Relaxed structures from a DFT study of Sn on Te's site in CdTe (F-43m)

They can include metastable forms and reference structures, such as a clean host or a free molecule. Learned potentials proposed many of the starting structures, and made any amorphous part.

A periodic cell (Cd27SnTe26, charge +1, net moment 1 μB), relaxed in r2SCAN+rVV10:
54
Lattice="9.7754 0 -9.7754 0 9.7754 -9.7754 9.7754 9.7754 0" pbc="T T T"
Te 17.935 17.936 -17.971
Sn 11.395 11.28 -17.933
Te 14.692 14.658 -17.862
Cd 9.787 6.574 -16.311
Cd 13.07 9.906 -16.219
Te 11.436 8.153 -14.664
Te 8.202 11.364 -14.713
Te 17.935 14.708 -14.68
Te 14.686 17.946 -14.656
Te 14.736 11.411 -14.587
Te 11.48 14.67 -14.622
Cd 6.519 6.525 -13.032
Cd 9.814 9.763 -13.012
Cd 6.517 12.999 -13.034
Cd 13.081 13.02 -12.976
Cd 9.752 16.269 -13.017
Te 17.852 11.397 -11.484
Te 11.338 4.883 -11.441
Te 14.651 8.092 -11.39
Te 8.129 8.166 -11.41
Te 4.832 11.36 -11.355
Te 11.416 11.397 -11.392
Te 8.143 14.599 -11.404
Te 14.657 14.707 -11.383
Te 11.37 17.915 -11.414
Cd 9.747 0.109 -9.848
Cd 13.103 3.454 -9.85
Cd 3.246 6.571 -9.759
Cd 9.764 6.554 -9.782
Cd 13.034 9.765 -9.777
Cd 16.257 13.008 -9.817
Cd 6.544 16.275 -9.787
Cd 6.525 9.768 -9.727
Cd 9.802 13.029 -9.749
Te 8.128 4.869 -8.2
Te 14.652 11.393 -8.16
Te 11.406 8.13 -8.148
Te 4.869 8.167 -8.103
Te 8.158 11.397 -8.134
Te 11.402 14.681 -8.148
Cd 16.293 9.768 -6.567
Cd 6.495 6.501 -6.511
Cd 13.053 6.565 -6.506
Cd 9.776 9.764 -6.518
Cd 6.564 13.018 -6.475
Cd 13.009 13.029 -6.546
Cd 9.736 3.447 -6.431
Te 4.888 4.827 -4.894
Te 8.156 8.093 -4.907
Te 11.395 11.392 -4.905
Cd 3.279 6.5 -3.281
Cd 6.515 9.683 -3.26
Cd 12.994 9.758 -3.274
Cd 9.733 13.01 -3.31
